Calculated properties

* In₂Nb₃Ta₃ (space group I4mm): MACE-MPA-0 (machine-learned potential) elastic constant C44 73.61 GPa, Poisson's ratio (Hill average) 0.336, longitudinal speed of sound in a polycrystal 4.308 km/s, transverse speed of sound in a polycrystal 2.143 km/s, elastic Debye temperature 268.3 K
* Ga₆N₄PAs (space group P3m1): DFT-PBEsol elastic constant C44 54.24 GPa, Poisson's ratio (Hill average) 0.273, Vickers hardness (empirical estimate) 9.989 GPa, longitudinal speed of sound in a polycrystal 6.141 km/s, transverse speed of sound in a polycrystal 3.432 km/s, elastic Debye temperature 468.7 K
* MnGe₄Te₅ (space group I4): DFT-PBEsol (remark: not the ground state) elastic constant C44 17.07 GPa, largest spin moment on one atom 4.281 μB, Poisson's ratio (Hill average) 0.231, longitudinal speed of sound in a polycrystal 3.811 km/s, transverse speed of sound in a polycrystal 2.253 km/s, elastic Debye temperature 253.5 K
* Fe2Co2Al (space group R-3m): PET-OMat-S (machine-learned potential) elastic constant C44 75.64 GPa, Poisson's ratio (Hill average) 0.280, longitudinal speed of sound in a polycrystal 6.185 km/s, transverse speed of sound in a polycrystal 3.419 km/s, elastic Debye temperature 500.4 K
* Cd₅Cu₄Mn (space group P4/mmm): PET-OMat-S (machine-learned potential) elastic constant C44 58.32 GPa, Poisson's ratio (Hill average) 0.365, longitudinal speed of sound in a polycrystal 3.596 km/s, transverse speed of sound in a polycrystal 1.656 km/s, elastic Debye temperature 217.7 K
* ZnAgCr₄O₈ (space group F4̄3m): DFT-r2SCAN elastic constant C44 69.51 GPa, Poisson's ratio (Hill average) 0.386, longitudinal speed of sound in a polycrystal 6.713 km/s, transverse speed of sound in a polycrystal 2.892 km/s, elastic Debye temperature 440.1 K
* Al₄NiCoAg₂ (space group P4mm), keeping the Ru₂CoNiAl₄ lattice: PET-OMat-S (machine-learned potential) elastic constant C44 111.2 GPa, Poisson's ratio (Hill average) 0.364, longitudinal speed of sound in a polycrystal 6.194 km/s, transverse speed of sound in a polycrystal 2.867 km/s, elastic Debye temperature 411.4 K
* InNiPd₂ (space group P4/mmm): MACE-MPA-0 (machine-learned potential) elastic constant C44 74.87 GPa, Poisson's ratio (Hill average) 0.320, longitudinal speed of sound in a polycrystal 4.382 km/s, transverse speed of sound in a polycrystal 2.255 km/s, elastic Debye temperature 301.7 K
* YGaCO (space group P63mc): SevenNet-l3i5 (machine-learned potential) elastic constant C44 72.02 GPa, Poisson's ratio (Hill average) 0.299, longitudinal speed of sound in a polycrystal 6.719 km/s, transverse speed of sound in a polycrystal 3.595 km/s, elastic Debye temperature 496.7 K
* L12 FeNi₃ (space group Pm3̄m): DFT-r2SCAN elastic constant C44 143.6 GPa, largest spin moment on one atom 3.167 μB, Poisson's ratio (Hill average) 0.288, longitudinal speed of sound in a polycrystal 6.260 km/s, transverse speed of sound in a polycrystal 3.417 km/s, elastic Debye temperature 512.6 K; vs experimental value: C44 123 GPa (rectangular parallelepiped resonance), ordered moment 2.97 μB (Cu3Au type, for Fe, ordered, neutron diffraction); FeNi3 (phase not stated): Debye temperature 400 K (calorimetric, approximate value, specific heat)
* Pd₃Zr (space group Pm3̄m): DFT-r2SCAN elastic constant C44 97.75 GPa, Poisson's ratio (Hill average) 0.306, longitudinal speed of sound in a polycrystal 5.306 km/s, transverse speed of sound in a polycrystal 2.802 km/s, elastic Debye temperature 370.0 K
* Cu₂Co₂MoTi₃ (space group P4mm): EAM (force field) elastic constant C44 79.03 GPa, Poisson's ratio (Hill average) 0.350, longitudinal speed of sound in a polycrystal 5.105 km/s, transverse speed of sound in a polycrystal 2.455 km/s, elastic Debye temperature 337.7 K
* CoNiGe2Si2 (space group R3m): PET-OMat-S (machine-learned potential) elastic constant C44 41.80 GPa, Poisson's ratio (Hill average) 0.369, longitudinal speed of sound in a polycrystal 5.450 km/s, transverse speed of sound in a polycrystal 2.485 km/s, elastic Debye temperature 344.8 K
* CoPt₂Sc (space group P4/mmm): SevenNet-l3i5 (machine-learned potential) elastic constant C44 83.63 GPa, Poisson's ratio (Hill average) 0.343, longitudinal speed of sound in a polycrystal 4.562 km/s, transverse speed of sound in a polycrystal 2.229 km/s, elastic Debye temperature 300.8 K
* Al₅CoRu₅Ta (space group I4̄m2): PET-OMat-S (machine-learned potential) elastic constant C44 109.1 GPa, Poisson's ratio (Hill average) 0.276, longitudinal speed of sound in a polycrystal 6.247 km/s, transverse speed of sound in a polycrystal 3.476 km/s, elastic Debye temperature 481.6 K
* Al₂Cd₃Sr (space group P6/mmm): SevenNet-0 (machine-learned potential) elastic constant C44 12.05 GPa, Poisson's ratio (Hill average) 0.376, longitudinal speed of sound in a polycrystal 3.445 km/s, transverse speed of sound in a polycrystal 1.538 km/s, elastic Debye temperature 178.6 K
* In₃YGe₄O₁₄ (space group R3̄m): MACE-MPA-0 (machine-learned potential) elastic constant C44 96.60 GPa, Poisson's ratio (Hill average) 0.301, longitudinal speed of sound in a polycrystal 6.862 km/s, transverse speed of sound in a polycrystal 3.661 km/s, elastic Debye temperature 545.9 K
* MgNa₂SiS₄ (space group I4̄2m), keeping the Na₂MgGeS₄ lattice: PET-MAD-S 1.6+D3(BJ) (machine-learned potential) elastic constant C44 10.65 GPa, Poisson's ratio (Hill average) 0.296, longitudinal speed of sound in a polycrystal 4.871 km/s, transverse speed of sound in a polycrystal 2.621 km/s, elastic Debye temperature 321.3 K
* Mo2Ga2C (space group P63/mmc): PET-OMAD-S (machine-learned potential) elastic constant C44 23.57 GPa, Poisson's ratio (Hill average) 0.364, longitudinal speed of sound in a polycrystal 4.857 km/s, transverse speed of sound in a polycrystal 2.244 km/s, elastic Debye temperature 311.1 K
* Cu₂GdP₂ (space group I4/mmm): SevenNet-l3i5 (machine-learned potential) elastic constant C44 10.97 GPa, Poisson's ratio (Hill average) 0.403, longitudinal speed of sound in a polycrystal 4.420 km/s, transverse speed of sound in a polycrystal 1.784 km/s, elastic Debye temperature 237.6 K
* K₂LuYF₈ (space group P4/mmm): SevenNet-0 (machine-learned potential) elastic constant C44 22.52 GPa, Poisson's ratio (Hill average) 0.275, longitudinal speed of sound in a polycrystal 4.971 km/s, transverse speed of sound in a polycrystal 2.771 km/s, elastic Debye temperature 370.1 K
* Pt₂Y₂O₅ (space group P4₂/m): PET-OMat-S (machine-learned potential) elastic constant C44 28.45 GPa, Poisson's ratio (Hill average) 0.361, longitudinal speed of sound in a polycrystal 4.644 km/s, transverse speed of sound in a polycrystal 2.168 km/s, elastic Debye temperature 310.0 K
* AlAuV₄B₂ (space group P6̄m2), keeping the V₄AuAlC₂ lattice: MACE-MPA-0 (machine-learned potential) elastic constant C44 84.80 GPa, Poisson's ratio (Hill average) 0.352, longitudinal speed of sound in a polycrystal 5.643 km/s, transverse speed of sound in a polycrystal 2.693 km/s, elastic Debye temperature 389.5 K
* CuPtCo₄ (space group P6̄): EAM (force field) elastic constant C44 63.44 GPa, Poisson's ratio (Hill average) 0.356, longitudinal speed of sound in a polycrystal 4.789 km/s, transverse speed of sound in a polycrystal 2.263 km/s, elastic Debye temperature 335.7 K